Ag2PAsO6 [P-1, #2] by AM05 (remark: doubtful) → directionally averaged hole effective mass (harmonic mean) 2.039 mₑ
ordered In0.75Ga0.25Se [Cmcm, #63] by r2SCAN → calculated bandgap 0.62 eV
BaSrCa3O5 [Cm] by r2SCAN → ρ 4.431 g/cm3, mean nearest-neighbour (NN) spacing 2.399 Å, lattice constant a 11.86 Å, b-axis lattice constant 3.525 Å, unit cell dimension c 8.751 Å, lattice angle β of the conventional cell 119.4 °
ScRhCu2 [P4/mmm, #123] by PET-MAD-S 1.6 (machine-learned potential) → enthalpy of formation -0.48 eV atom⁻¹
MgHg4STe4 [I-4m2, #119], P = 1.5 GPa by HSE06 → calculated bandgap 0.58 eV
Hf2PtNiGe2 [P-4m2, #115] by HSE06 → calculated bandgap 0.45 eV
Ir4RhAl5 [P4/m, #83] by PET-OMAD-S (machine-learned potential) → average volume per atom 13.3 Å^3/atom
Ag2SiSe3 [P21/c, #14], -3.6% uniaxial strain parallel to [010] by HSE06 → lattice constant a 7.042 Å, b-axis lattice constant 6.750 Å, unit cell dimension c 14.11 Å, ρ 5.382 g/cm3, mean nearest-neighbour (NN) spacing 2.397 Å, shortest Si–neighbor distance in the first coordination shell 2.242 Å
TiPt3 [I4/mmm] by rMS-RPBEl → average volume per atom 14.9 Å^3/atom [lab value: TiPt3 (P-3m1): volume 14.61 Å³/atom (diffraction)]
CdSnCl6 [R-3, #148] by HSE06 → enthalpy of formation -1.03 eV atom⁻¹
Ta2Ti2GeSi [P4mm, #99] by r2SCAN → density of states N(E) averaged over approximately E_F ± 0.2 eV 0.523 states/eV per atom
Sr2PdSn3 [Cm] by HSE06 → bulk modulus B 51 GPa
Fe4CoSn [P4/mmm, #123] by LDA → calculated bandgap 0.00 eV
V2GeN [P63/mmc, #194] by HSE06 → average volume per atom 11.4 Å^3/atom
InSH [P-6m2, #187], using the ScSH cell parameters by r2SCAN → calculated bandgap 0.00 eV
K3ScCl6 [R-3, #148] by HSE12 → bulk modulus B 16 GPa
Lu2AgP2O [C2/m, #12] by r2SCAN+D3(BJ)-ATM → enthalpy of formation -1.77 eV atom⁻¹
SrAgIrGe2 [I-4m2, #119] by vdW-DF-cx → density of states N(E) averaged over approximately E_F ± 0.2 eV 0.533 states/eV per atom
ZnSiAs2 [R3m], at 6 GPa by HSE06 → average volume per atom 20.4 Å^3/atom
BeHgZn2S4 [R3m, #160] by PBEsol → Debye characteristic temperature from elastic data 304.6 K
Cu3AsS4 [P-43m, #215] by r2SCAN → enthalpy of formation -0.29 eV atom⁻¹ [lab value: Cu3AsS4 (Pmn21): formation enthalpy -172.2 kJ/mol (powder, 298 K, EMF)]
Re2FeAl [Pmmm, #47] by PBEsol → electron spin polarization in an energy window around E_F 9.28 %, maximum zone-centre vibrational frequency of the computational cell 406.9 cm⁻¹
HfCu2Zn [P4/mmm] by HSEsol+SOC → average volume per atom 14.9 Å^3/atom
RuCoAl [Cmcm, #63] by PBEsol → density of states N(E) averaged over approximately E_F ± 0.2 eV 0.914 states/eV per atom, electron spin polarization in an energy window around E_F -15.52 %, maximum site-projected spin moment 1.545 μB